DFT results

[DFT (PBEsol)] monoclinic ZnWO4, (001) facet, 9.9 Å film: electron affinity χ = 4.94 eV
[rev-vdW-DF2] HfZrO4 (space group Cmmm), (100) surface, 6.9 Å film (remark: doubtful: the cell isn't fully relaxed): valence band maximum below the vacuum level = 7.59 eV
[PET-OMat-S (machine-learned potential)] Sc2InN3 (space group C2/m, monoclinic): cell volume per atom = 12.0 Å3/atom
[vdW-DF] fluorite-type CoSi2, (111) facet, 12.4 Å film: density of states within about 0.2 eV of the Fermi energy = 0.537 states/eV per atom
[PBE+D3(BJ)] 2H-TaS2 (space group P6_3/mmc, hexagonal), ultrathin sheet, 4 layers: E_vac − EF = 5.95 eV [measured: TaS2 (P63/mmc): work function = 5.6 eV]
[HSE06 hybrid DFT] MgSnN2 (space group P3m1, trigonal), (11-20) facet, 6.8 Å film: calculated VBM–CBM gap = 1.41 eV [measured: bulk MgSnN2 (alloy, Fm-3m): band gap = 2.3 eV]
[DFT (PBEsol)] Mg3ZnO4 (space group R-3m, rhombohedral), V_O× defect (next to 3 Mg and 3 Zn), 32-atom cell: average outward displacement of the defect's nearest neighbors = -0.040 Å, maximum change in position of a host atom = 0.131 Å
[r2SCAN meta-GGA] RbLiSe (space group P4/nmm, tetragonal), Pt_Li defect, 1 in 8: net magnetic moment of the simulation cell (spin only) = 0.999 Bohr magnetons, maximum local spin moment = 0.560 Bohr magnetons